Ba3CeNiO6 (barium cerium nickel oxide) (#167), compare: mixture
functional: DFT (LDA)
volume in the local-density approximation: 15.27 Å^3/atom
E_f (LDA): -2.790 eV atom⁻¹
largest magnetic moment on any atom from DFT-LDA: 1.41 μ_B

Rb4MgHgTe4 (rubidium magnesium mercury telluride) (#23)
functional: DFT-PBE
calculated density: 4.18 g/cm3
E_compound − E_competing phases: -49 meV/atom
cohesive energy (E_coh): 2.35 eV atom⁻¹

Tl2O (thallium(I) oxide) (#115)
functional: rev-vdW-DF2
calculated density: 9.11 g/cm3
density of states at the Fermi level: 0.074 per eV per atom
lab value: Tl2O (rhombohedral, R-3m): density = 10.36 g/cm³

intermetallic Mn2Fe2CoAl2 (#139)
functional: DFT-r2SCAN
cell volume per atom: 13 Å^3/atom

intermetallic Yb4Bi3 (#220)
functional: r2SCAN+rVV10
cell volume per atom: 30 Å^3/atom

intermetallic LaPdIn (#189)
functional: DFT-PBE
calculated density: 8.11 g/cm3
E_compound − E_competing phases: -45 meV/atom
cohesive energy (E_coh): 4.23 eV atom⁻¹
density of states at the Fermi level: 0.97 per eV per atom

intermetallic Ni5Ga4 (#148), nonmagnetic calculation
functional: DFT-r2SCAN
shear modulus G: 35 GPa
Young modulus: 100 GPa

NaCl-type tin selenide
functional: DFT-r2SCAN
formation energy per atom: -0.4 eV atom⁻¹
lab value: SnSe (Pnma): formation enthalpy = -94.1 kJ/mol (298 K)

Fe2CoAs (iron cobalt arsenide) (#216)
functional: DFT-r2SCAN
calculated density: 8.77 g/cm3
E_compound − E_competing phases: 167 meV/atom
cohesive energy (E_coh): 4.25 eV atom⁻¹
density of states at the Fermi level: 0.34 per eV per atom

Sr2MnGaO5 (strontium manganese gallium oxide) (#123)
functional: r2SCAN+U
formation energy per atom: -2.6 eV atom⁻¹

LiCoO2 (lithium cobalt oxide) (#59)
functional: DFT-r2SCAN
cell volume per atom: 8 Å^3/atom
lab value: LiCoO2 (R-3m): volume = 8.06 Å³/atom (diffraction)

thortveitite-type manganese pyrophosphate (#12)
functional: r2SCAN+U
computed minimum direct band gap: 4.32 eV

LuCuAs2 (P4/nmm)
functional: r2SCAN+rVV10
computed energy gap: 0.0 eV

LiScTe2 (lithium scandium telluride) (#164)
functional: DFT-r2SCAN
calculated density: 4.90 g/cm3
E_compound − E_competing phases: -45 meV/atom
cohesive energy (E_coh): 3.93 eV atom⁻¹

CsFeO2 (cesium iron oxide) (#122)
functional: PBEsol, harmonic
minimum PBEsol ω_opt at Γ (< 0 if imaginary): 47 cm⁻¹
highest Γ-point phonon frequency without LO-TO splitting (PBEsol): 710 cm⁻¹
minimum phonon wavenumber over wave vectors that double the unit cell (DFT-PBEsol, negative when imaginary): -29 cm⁻¹
PBEsol minimum phonon frequency ω_min (negative if imaginary, otherwise set to 0): -29 cm⁻¹
maximum lattice vibrational frequency at the PBEsol level: 713 cm⁻¹

GdPd2Al3 (P6/mmm)
functional: DFT-PBE
calculated density: 6.95 g/cm3
cohesive energy (E_coh): 4.41 eV atom⁻¹
density of states at the Fermi level: 0.44 per eV per atom

Mg3Pt4Zn (P4/mmm)
functional: DFT-PBEsol
K0: 152 GPa
shear modulus G: 68 GPa
Young modulus: 177 GPa

NO3Br (bromine nitrate) (#4)
functional: r2SCAN+D4
net spin moment: 0.0 μB/atom

Cr4F11 (chromium fluoride) (#15)
functional: DFT-r2SCAN
computed minimum direct band gap: 2.33 eV

EuPd2Sb2 (P4/nmm)
functional: DFT-r2SCAN
largest site-resolved magnetic moment: 6.85 μ_B
Js: 0.00 T
magnitude of the spin polarisation of the Fermi-level density of states: 0.0 %
lowest energy among non-FM spin configurations, referenced to FM: -7 meV per magnetic atom

LiFe5O8 (R-3m)
functional: r2SCAN+U
cell volume per atom: 10 Å^3/atom
lab value: LiFe5O8 (P4332): volume = 10.32 Å³/atom (diffraction)

Rb2CuCrCl6 (rubidium copper chromium chloride) (#225)
functional: DFT-PBE
calculated density: 3.41 g/cm3
E_compound − E_competing phases: 53 meV/atom
cohesive energy (E_coh): 3.13 eV atom⁻¹

AgMnF3 (silver manganese fluoride) (#63)
functional: r2SCAN+U
net spin moment: 0.0 μB/atom

Ta2Si3Te (#63)
functional: r2SCAN+rVV10
formation energy per atom: -0.4 eV atom⁻¹